First-principles data

Crystal & Space group & System & Theory & Remark & Result & expt. \\
\hline
GaAl3P2Sb2 & Amm2 & Pb substituting for Ga, 1 in 4 & GGA-PBEsol & - & calculated E$_{gap}$ (HOMO-LUMO) 0.000 eV & - \\
VMoF6 & P4/mmm & - & r²SCAN & doubtful: two programs disagree under PBEsol & mean atomic volume 15.8 A^3/atom & - \\
MgSc$_4$PtCu$_2$ & R-3m, #166 & neutral vacancy on the copper sublattice (V$_{Cu}$), 32-atom cell & r²SCAN+SOC & - & electronic density of states near the Fermi level (within about 0.4 eV) 0.743 states/eV per atom & - \\
Nb5MoC3N3 & P3m1 & neutral N vacancy (site 3 of 3), 48-atom cell & r²SCAN & - & average outward displacement of the defect's nearest neighbors 0.001 angstrom; greatest distance moved by any host atom 0.053 angstrom & - \\
MgPbS$_2$ & C2/m, #12 & - & r²SCAN & - & conduction-band effective mass 0.32 mₑ & - \\
Ba$_2$PtPdGa$_6$ & R-3m, #166 & neutral vacancy on the platinum sublattice (V$_{Pt}$), 40-atom cell & HSE03 & - & electronic density of states near the Fermi level (within about 0.4 eV) 0.301 states/eV per atom & - \\
YPt4Ga2Al & R-3m & - & r²SCAN & - & a-axis lattice constant 4.266 angstrom; unit-cell parameter c 25.70 angstrom & - \\
ScNi$_5$ & P6/mmm, #191 & - & r²SCAN & - & a-axis lattice constant 4.704 angstrom; unit-cell parameter c 3.917 angstrom & a = 4.69, c = 3.887 Å (diffraction) \\
Ga5PAs4 & Imm2 & (100) surface, 6.0 Å film & HSE06@PBE & - & ionization potential (IP) 5.48 eV & - \\
Fe$_8$Al$_3$(10-11) surface & R-3m, #166 & 6.9 Å film & GGA-PBEsol & - & γ$_{surf}$ 2.66 J m-2 & - \\
InAl$_2$Se$_3$ & C2/m, #12 & - & rev-vdW-DF2 & - & conduction-band effective mass 0.26 mₑ & - \\
Pb$_4$O$_2$SBr$_2$(010) surface & C2/m, #12 & 6.1 Å film & GGA-PBEsol & - & calculated electronic band gap 1.35 eV & - \\
Hf$_4$TaN$_4$ & I4/m, #87 & - & MACE-MPA-0 (machine-learned potential) & - & incompressibility 243 GPa & - \\
1T-niobium(IV) sulfide & - & ruthenium atom occupying a niobium lattice site (Ru$_{Nb}$), 1 in 9 & r²SCAN+D3(BJ) & - & electronic density of states near the Fermi level (within about 0.4 eV) 0.391 states/eV per atom & - \\
Mg$_3$IrAu$_2$(110) surface & P4/mmm, #123 & 11.0 Å film & HSE & - & workfunction 4.22 eV & - \\
FeNbGe$_2$(100) surface & P4/nmm, #129 & 7.2 Å film & r²SCAN & - & calculated electronic band gap 0.00 eV & - \\